Calculations on barium titanium oxide (BaTi2O5) (C2/m, no. 12) (+3.38% shear, axes [100] and [010]) with HSE (remark: doubtful: the cells may differ in a second way, such as a distortion that only some of them made, so their differences needn't come from the stated change) yield a calculated band gap of 3.5 eV. As measured, BaTi2O5 (C2) has an optical gap of 3.4 eV (roughly, at an unstated temperature, from the optical absorption edge, on a single crystal).
With GGA-PBEsol, we obtain for TaCo2Al5 intermetallic (I4/mmm, no. 139) a density of states within about 0.2 eV of the Fermi level of 0.214 states/eV per atom, a shear modulus (Hill average) of 109.0 GPa, a Young's modulus (Hill average) of 265.5 GPa, an elastic constant C11 of 296.4 GPa, an elastic constant C12 of 85.22 GPa and an elastic constant C13 of 98.81 GPa.
With GGA-PBEsol, we obtain for europium manganese hydride (Eu2MnH6) (P-3m1, no. 164) a net moment of 1.6 μB/atom.
With HSE, we obtain for indium aluminum phosphide (In5AlP6) (Pm, no. 6) (+2.25% biaxial strain parallel to (010)) a mean electron mass of 0.10 m_e.
Calculations on Ir2NiCu2Al5 intermetallic (Cm, no. 8) with HSE yield a density of states within about 0.2 eV of the Fermi level of 0.318 states/eV per atom.
With HSEsol, we obtain for BeMg2SeTe2 (Imm2, no. 44) (under biaxial strain of +2.4% in the (010) plane, other dimensions fixed) a calculated band gap of 2.5 eV.
Calculations on Ti2Cu3 (P4/nmm) (+2.4% biaxial strain in the (001) plane) with r²SCAN yield a strain normal to the (001) plane of -2.067 %.
With r²SCAN, we obtain for γ-Ti3O5 (C2/c, no. 15) a shortest distance from O to its first shell of neighbours of 1.884 Å and a longest distance from O to its first shell of neighbours of 2.166 Å.
Calculations on Nb3MoRu2 (P4/mmm) (+1% biaxial strain in the (001) plane) with r²SCAN yield a lattice constant a of 3.220 Å, a lattice constant c of 9.430 Å, a density of 9.797 g/cm³, a mean distance to the nearest neighbour of 2.742 Å, a shortest distance from Mo to its first shell of neighbours of 2.750 Å and a longest distance from Mo to its first shell of neighbours of 2.750 Å.
With HSE, we obtain for GaAl4As2Sb3 (I-4m2) (-1.5% biaxial strain in the (001) plane, other dimensions held) a calculated smallest direct gap of 1.653 eV, an energy relative to the unstrained cell of 5.734 meV/atom and a mean in-plane stress, positive in tension of -2.258 GPa.
With r²SCAN+D3(BJ), we obtain for C18H16S2 (P2_1/c, no. 14) an energy of formation of -0.1 eV/atom.
With r²SCAN, we obtain for CrFe2Ni5 intermetallic (I4/mmm, no. 139) (remark: doubtful: it relaxed to a cell whose proportions differ from the given one's by over 8%) a net moment of 1.7 μB/atom.